Calculated properties

Q: What does HSE06@PBE give for the (110) ordered Cs₀.₅Rb₀.₅Cl surface (P4/mmm) (13.5 Å film)?
A: The calculated Eg (direct) is 5.835 eV.

Task: estimate the vdW-DF2 result for B2NP (R3m).
Answer: calculated Eg (direct) 1.783 eV

Task: estimate the PBE result for powellite (calcium molybdate).
Answer: calculated Eg (direct) 3.280 eV
In experiments on CaMoO4 (I41/a), the band gap is 3.87 eV (powder, optical band gap).

Q: What does PBEsol+D3 give for a free-standing 2D crystal of magnesium indium selenide (R3̄m) (1 layer)?
A: The calculated Eg (direct) is 0.800 eV.

Task: estimate the PBE+D3(BJ) result for a free-standing 2D crystal of ordered Hf₀.₅Zr₀.₅Se₂ (C2/m) (3 layers).
Answer: calculated Eg (direct) 0.267 eV

Q: What does PBE give for the (11-20) surface of InAlO3 (R3m) (8.2 Å film)?
A: The calculated Eg (direct) is 1.455 eV.

Q: What does HSE06@PBE give for Li2CaSiO4 (I-42m)?
A: The calculated Eg (direct) is 7.733 eV.

Task: estimate the HSE06@PBE result for the (112̄0) ordered Cs₀.₅Rb₀.₅H surface (R3̄m) (11.0 Å film).
Answer: calculated Eg (direct) 2.958 eV

Task: estimate the r2SCAN0 result for the (110) YPaO₄ surface (I4₁/amd) (3.8 Å film).
Answer: calculated Eg (direct) 5.894 eV

Q: What does HSE06 give for a free-standing 2D crystal of tungsten disulfide (P6₃/mmc) (2 layers)?
A: The calculated Eg (direct) is 2.409 eV.
Experimentally, WS2 (P63/mmc) has a smallest direct gap of 1.97 eV (roughly, as the A exciton's energy, at an unstated temperature, by spectroscopic ellipsometry, on exfoliated multilayer flakes).

Q: What does HSE06@PBE give for indium monotelluride (P6₃/mmc)?
A: The calculated Eg (direct) is 0.836 eV.
In experiments on InTe (P63/mmc), the band gap is 2.1 eV (film, 1 layer, scanning tunnelling spectroscopy).

Q: What does PBE give for the (11-20) surface of α-GeTe (R3m) (10.6 Å film)?
A: The calculated Eg (direct) is 0.692 eV.

Task: estimate the HSE06@PBE result for the (001) orthorhombic KO₄Cl surface (7.3 Å film).
Answer: calculated Eg (direct) 7.651 eV
In experiments on bulk KO4Cl (Pnma), the band gap is 6.0 eV (approximate value).

Task: estimate the HSE06 result for the (101̄0) wurtzite aluminum phosphide surface (P6₃mc) (13.4 Å film).
Answer: calculated Eg (direct) 2.728 eV
Experiment gives bulk AlP (F-43m) a smallest direct gap of 3.55 eV (300 K).

Task: estimate the r2SCAN result for the (110) surface of AgTaS3 (Cmcm) (13.0 Å film).
Answer: calculated Eg (direct) 0.329 eV

Task: estimate the HSE06 result for Mg5ZnO6 (Cmmm).
Answer: calculated Eg (direct) 5.649 eV

Task: estimate the HSE06 result for the (110) surface of AgGaTe2 (I-42d) (11.1 Å film).
Answer: calculated Eg (direct) 2.028 eV
Experimentally, bulk AgGaTe2 (chalcopyrite, I-42d) has a band gap of 1.32 eV (300 K).

Q: What does HSE06 give for the (112̄0) CaZn₂P₂ surface (P3̄m1) (8.0 Å film)?
A: The calculated Eg (direct) is 2.041 eV.

Task: estimate the r2SCAN result for the (112̄0) ordered Ga₀.₅Al₀.₅Sb surface (P3m1) (4.4 Å film).
Answer: calculated Eg (direct) 1.656 eV

Task: estimate the HSE06 result for the (010) Ga₃PAs₂ surface (Imm2) (12.0 Å film).
Answer: calculated Eg (direct) 1.980 eV

Task: estimate the HSE06@PBE result for the (001) diamond cubic silicon surface (16.3 Å film, hydrogen-capped).
Answer: calculated Eg (direct) 1.520 eV
When bulk Si (Fd-3m) is measured, the smallest direct gap is 3.4 eV (300 K).

Task: estimate the HSE06@PBE result for a free-standing 2D crystal of Bi₂Sb₂STeSe₄ (Pm) (1 layer).
Answer: calculated Eg (direct) 1.479 eV

Task: estimate the HSE06@PBE result for the (010) IrSbTe surface (Pca2₁) (12.8 Å film).
Answer: calculated Eg (direct) 1.067 eV

Task: estimate the HSE06 result for the (010) titanium dioxide surface (Pnma) (3.8 Å film).
Answer: calculated Eg (direct) 5.188 eV
Experimentally, bulk TiO2 (anatase, I41/amd) has a smallest direct gap of 3.5 eV.

Q: What does HSEsol give for the (11-20) surface of GaAlNP (R3m) (7.1 Å film)?
A: The calculated Eg (direct) is 1.762 eV.

Q: What does LDA give for the (100) ordered Ge₀.₂Si₀.₈ surface (C2/m) (16.9 Å film, hydrogen-capped)?
A: The calculated Eg (direct) is 0.949 eV.

Q: What does LDA give for a free-standing 2D crystal of r-boron nitride (R3m) (2 layers)?
A: The calculated Eg (direct) is 4.408 eV.
In experiments on BN (hexagonal layered, P63/mmc), the smallest direct gap is 6.36 eV (film, 300 K, photocurrent excitation spectroscopy).

Task: estimate the HSE06 result for beta-SbO2 (C2/c).
Answer: calculated Eg (direct) 3.434 eV
As measured, SbO2 (Pna21) has a band gap of 3.26 eV (powder, UV-vis absorption at room temperature).

Q: What does PBEsol+D3 give for the (110) surface of Ge2N2O (Imm2) (11.8 Å film)?
A: The calculated Eg (direct) is 2.070 eV.

Task: estimate the HSE06@PBE result for a free-standing 2D crystal of MoSeTe (P3̄m1) (2 layers).
Answer: calculated Eg (direct) 1.927 eV

Q: What does PBE+D3(BJ) give for a sheet of Sb4AsTe4Br (Cm) (2 layers)?
A: The calculated Eg (direct) is 0.327 eV.

Q: What does HSE03 give for the (112̄0) GeC₅ surface (P3m1) (5.5 Å film) (remark: doubtful: the gap is so narrow that the bands may be crossed or inverted)?
A: The calculated Eg (direct) is 0.268 eV.